| Formula | Symmetry | Method | Zero point swelling [% of volume] | Volume at 300 K [Å³/atom] | Density at 300 K [g/cm³] | Static bulk modulus [GPa] | Bulk modulus at 0 K [GPa] | Bulk modulus at 300 K [GPa] | observed |
|---|---|---|---|---|---|---|---|---|---|
| Mo2C | Pbcn | r²SCAN | 0.45 | 12.50 | 9.03 | 307 | 302 | 299 | density 9.18 g/cm³ (β, orthorhombic), bulk modulus 307 GPa (by high-pressure x-ray diffraction) |
| Zr3Zn3C | Fd-3m | r²SCAN | 0.45 | 16.31 | 7.01 | 132 | 130 | 127 | - |
| Mn$_{5}$SiB$_{2}$ | #140 | r²SCAN | 0.87 | 10.28 | 6.55 | 158 | 149 | 142 | - |
| 2H-NbSe2 | P63/mmc | r2SCAN+rVV10 | 0.27 | 22.53 | 6.16 | 33 | 32 | 31 | volume 21.44 Å³/atom (diffraction), density 6.3 g/cm³ (hexagonal, 298 K), bulk modulus 41 GPa |
| Ti$_{4}$GeSi$_{3}$ | #11 | r²SCAN | 0.58 | 15.19 | 4.76 | 148 | 146 | 143 | - |
| HfTi$_{3}$N$_{4}$ | #221 | r²SCAN | 0.70 | 10.23 | 7.68 | 285 | 278 | 274 | - |
| Cu3AsS4 | I-42m | r²SCAN | 0.72 | 18.37 | 4.45 | 80 | 78 | 76 | density 4.478 g/cm³ (lusonite, 298 K, mineral, pycnometric); Cu3AsS4 (Pmn21): volume 18.46 Å³/atom (diffraction) |
| V$_{2}$B$_{3}$ | #63 | r²SCAN | 0.88 | 8.32 | 5.36 | 290 | 282 | 280 | volume 8.41 Å³/atom (diffraction) |
| ZrGeSb | #129 | r²SCAN | 0.37 | 21.41 | 7.38 | 104 | 103 | 100 | - |
| MoB | #141 | r²SCAN | 0.58 | 10.38 | 8.54 | 324 | 317 | 314 | volume 10.23 Å³/atom (diffraction), density 8.77 g/cm³ (α, tetragonal), bulk modulus 311 GPa (powder, angle-dispersive X-ray diffraction in a diamond anvil cell) |
| Ca5Si3 | I4/mcm | r²SCAN | 0.57 | 27.34 | 2.16 | 43 | 42 | 41 | volume 27.13 Å³/atom (diffraction), density 2.22 g/cm³ (Cr5B3 type, single crystal, X-ray density) |
| TiCuSn | #186 | r²SCAN | 0.38 | 16.93 | 7.52 | 88 | 87 | 84 | - |
| BaPd$_{5}$ | #191 | r²SCAN | 0.35 | 19.57 | 9.47 | 109 | 107 | 103 | density 9.66 g/cm³ (CaCu5 type, X-ray density, X-ray powder diffraction) |
| Ta | Im-3m | r²SCAN | 0.17 | 18.16 | 16.55 | 201 | 200 | 198 | volume 18.01 Å³/atom (diffraction), density 16.69 g/cm³ (bcc, 293 K), bulk modulus 197 GPa (polycrystal, 293 K) |
| full-Heusler Fe$_{2}$MnSi | - | r²SCAN | 0.62 | 10.92 | 7.40 | 217 | 209 | 203 | volume 10.92 Å³/atom (diffraction) |
| 3R-NbS$_{2}$ | #160 | r2SCAN+rVV10 | 0.41 | 19.92 | 4.36 | 37 | 36 | 34 | density 4.4 g/cm³ (rhombohedral, 298 K), bulk modulus 57 GPa (3-layer polytype, powder X-ray diffraction in a diamond anvil cell to 14 GPa) |